Calculated properties

[r²SCAN] orthorhombic indium tantalate (InTaO4) in Cmcm, -2.4% biaxial strain in the (001) plane: cell volume per atom = 14.4 Å³ per atom; vs measured: unstrained InTaO4 (P2/c): volume = 11.98 Å³/atom (diffraction)
[optB88-vdW] rhombohedral Au2InSn in R-3m: density of states N(E) averaged over approximately E_F ± 0.2 eV = 0.412 states/eV per atom, average Fermi velocity = 11.72 10⁵ m/s
[vdW-DF-cx] tetragonal Mo2NiCo in P4/mmm (remark: doubtful): cell volume per atom = 12.7 Å³ per atom
[r²SCAN] coesite (SiO2) in C2/c, +2% biaxial strain in the (100) plane: m_e* = 0.47 m₀; vs measured: SiO2 (amorphous): electron mass = 0.5 m_e (film, tunnelling effective mass, thermally grown thin oxide, Fowler-Nordheim tunnelling)
[GGA-PBEsol] rhombohedral Co4Ga3Al in R-3m, at 6 GPa: density of states N(E) averaged over approximately E_F ± 0.2 eV = 0.615 states/eV per atom
[rVV10] rhombohedral SnGeSeTe in R3m: calculated band gap = 0.32 eV
[GGA-PBEsol] V4W in R-3m, at 1.5 GPa: density of states N(E) averaged over approximately E_F ± 0.2 eV = 1.381 states/eV per atom
[HSE] cubic HfZr3Co4Pt4In4 in P-43m: density of states N(E) averaged over approximately E_F ± 0.4 eV = 0.147 states/eV per atom, spin polarisation of the electronic states near the Fermi level = 60.72 %, maximum atom-resolved spin moment = 1.929 μB
[r²SCAN] orthorhombic Be2Cd3SSe4 in Imm2: calculated band gap = 1.81 eV
[GLLB-SC] TeBr3 in Cm (remark: doubtful): m_e* = 2.56 m₀
[HSE] wurtzite ZnSe in P63mc, -2.25% uniaxial strain along [1-100]: m_e* = 0.13 m₀; vs measured: unstrained ZnSe (F-43m): electron mass = 0.134 m_e
[rVV10] monoclinic VSnPtSe6 in Cm, spins alternating (110) planes: mass per unit volume = 6.615 g/cm3, mean distance to the closest neighbouring atom = 2.577 Å